DFT results

At the PBE+D3 level, jadarite LiNaHSiB3O8 shows a calculated minimum direct band gap of 5.41 eV.
According to BEEF-vdW, Mo10K3O30 [C2/m, no. 12] has an a of 19.169 Å, a b of 7.586 Å, a unit cell dimension c of 10.331 Å and a lattice parameter β of 120.04 degrees.
In the lab, FeLuO3 (Pnma) shows a saturation moment per atom of 0.0108 μB (orthoferrite, in a saturating field, weak ferromagnetic moment of canted antiferromagnet). At the r²SCAN+rVV10 level, o-FeLuO3 (remark: in its own antiferromagnetic order) shows a net magnetic moment μ of 0.00 μB/atom.
Experimentally, GaCl3 (C2/m) has a volume of 29.31 Å³/atom (diffraction). According to PBEsol, GaCl3 [C2/m, no. 12] has a cell volume per atom of 31.7 Å³ per atom.